Computed values

At the r2SCAN level, MgHf₃N₄ [Pm3̄m] shows a ΔHf of -1.8 eV per atom.
At the r2SCAN level, the (11-20) surface of ScHf3 [P63/mmc] shows a surface energy γ of 2.0 J m-2.
At the r2SCAN level, Sr₂TaNb₄O₉ [P4/mmm] shows a G-modulus of 110 GPa and a Young's modulus of 280 GPa.
According to r2SCAN, NbW₃ [Fm3̄m] has a net magnetization of 0.0 μB/atom.
According to r2SCAN's bands fitted to HSE06's (with spin-orbit coupling), CuTaS3 [Pnma] has a HSE06+SOC band gap of the bands used of 1.12 eV.
At the Boltzmann equation in PET-MAD, on a structure that the potential relaxed and DFT didn't level, CuGaTeSe [I2₁2₁2₁] (temperature: 300) shows a direction-averaged lattice thermal conductivity at 300 K from the phonon BTE with a machine-learning interatomic potential of 7.18 W/(m K), a lattice thermal conductivity along the most conductive direction at 300 K from the Boltzmann transport equation with a machine-learned potential of 7.37 W/(m K), a smallest eigenvalue of κ_lat (ML potential, phonon BTE, T = 300 K) of 7.00 W/(m K), a κL anisotropy (max/min) at 300 K from the phonon BTE with an ML potential of 1.05, an orientation-averaged phonon thermal conductivity at 300 K excluding phonon-isotope scattering (BTE with MLIP force constants) of 7.26 W/(m K) and a MLIP-BTE average phonon linewidth normalized by frequency at 300 K of 1.53 %.
At the r2SCAN level, TaNi9Sb2 [P4/mmm] shows a ρ of 10.61 g cm⁻³, an energy relative to the most stable decomposition products of 30 meV per atom, a cohesive energy (E_coh) of 4.75 eV per atom and a density of states at the Fermi energy of 0.46 per eV per atom.
According to HSE06, alpha-Ga2O3 [R-3c] has a computed min. direct gap of 4.89 eV, a computed band gap in the presence of spin-orbit coupling of 4.64 eV, a ρ of 6.47 g cm⁻³ and an energy relative to the most stable decomposition products of 29 meV per atom. Experimentally, it has a smallest direct gap of 5.3 eV (α (corundum)), a band gap of 5.1 eV (α, corundum) and a density of 6.4666 g/cm³ (α, corundum).
According to r2SCAN, Ta₃Ru₄Cu (112) [Pmmm] has a surface energy γ of 2.5 J m-2.
According to r2SCAN, of the electrons alone, at long wavelengths, La₃Ga₅GeO₁₄ [P321] has a birefringence Δn of 0.002 and a n of 1.951.
At the r2SCAN level, Fe₈Zn (301) [I4/mmm] shows a surface energy γ of 2.3 J m-2.
According to r2SCAN, Mg₃SeS₂ [Cc] has a largest eigenvalue of κ_lat (r2SCAN, phonon BTE, T = 300 K) of 14.70 W/(m K).
According to r2SCAN, ErFe₆Sn₄Ge₂ [P6/mmm] has a ρ of 8.77 g cm⁻³, an energy relative to the most stable decomposition products of 40 meV per atom and a density of states at the Fermi energy of 0.44 per eV per atom.
At the HSE06 level, KSbS₂ [P2₁/c] shows a computed min. direct gap of 2.60 eV and a computed band gap in the presence of spin-orbit coupling of 2.56 eV. As measured, KSbS2 (C2/c) has a band gap of 1.67 eV (polycrystal, 300 K, database entry flagged as not calculated).
According to r2SCAN, from the optical spectrum, Hf2ZrGe2 [P4/mbm] has an intraband plasma frequency of 3.55 eV.
According to strained cells' levels (r2SCAN, without spin-orbit coupling), NaP [P2₁2₁2₁] has a hole deformation potential Ξh of 0.9 eV.